Simulation summary

DFT-r2SCAN predicts that Ti3SiC3 (P6_3mc) has a shear modulus G of 120 GPa and a modulus of elasticity in tension of 304 GPa. r²SCAN+U predicts that Cs2AgNiO4 (Amm2) has an atomic volume of 23.2 A^3/atom. r²SCANh, of the electrons alone, at long wavelengths gives SrCu2O4 (I4_1/a) an optical anisotropy Δn of 0.649 and an optical index n of 2.580. DFT-HSE06 gives ScTa3S6 (R32) an E_form of -1.48 eV/atom. r²SCAN+rVV10 gives Cu11CoIn4S16 (P-4) a magnetic moment of 0.00 μB/atom. DFT-r2SCAN gives the Ni11GaGe4Si2O24(0001) surface (P-3m1) a surface energy σ of 1.32 J/m². r²SCAN, averaged at 300 K, over all directions predicts that Ba2PbTiO6 (Pmc2_1) has a direction-averaged hole mass of 2.36 m_e. DFT-PBEsol gives CoNi4Zn2Si8 (R-3m) a bulk elastic modulus of 164 GPa. DFT-HSE06 gives TaRuP (F-43m) a calculated VBM–CBM gap of 1.24 eV. Boltzmann equation in PET-MAD, on a structure that the potential relaxed and DFT didn't gives zinc silicon diarsenide (I-42d) (temperature: 300) an orientationally averaged κ_ph at room temperature from the BTE with MLIP force constants of 24.47 W/m·K, a κ_L along the highest-κ_L direction (BTE, MLIP, 300 K) of 25.20 W/m·K, a lowest principal lattice thermal conductivity (LTC) at room temperature from a phonon BTE calculation with a machine learning potential (MLP) of 23.02 W/m·K, a κ_L,max/κ_L,min at room temperature (MLIP, BTE) of 1.09, a mean phonon thermal conductivity κ_ph at room temperature for isotopically pure material (Boltzmann transport, machine-learned force field) of 25.49 W/m·K and a mean relative phonon linewidth at room temperature (BTE, machine-learning potential) of 0.47 %. Measurements on ZnSiAs2 (I-42d) find a thermal conductivity of 14 W/(m K) (300 K). DFT-HSE06 predicts that ordered In0.25Ga0.75S (P6_3/mmc) has a calculated lowest direct bandgap of 2.25 eV. r²SCAN+rVV10 predicts that Gd2CoIrB4 (Pmn2_1) has an E_form of -0.60 eV/atom.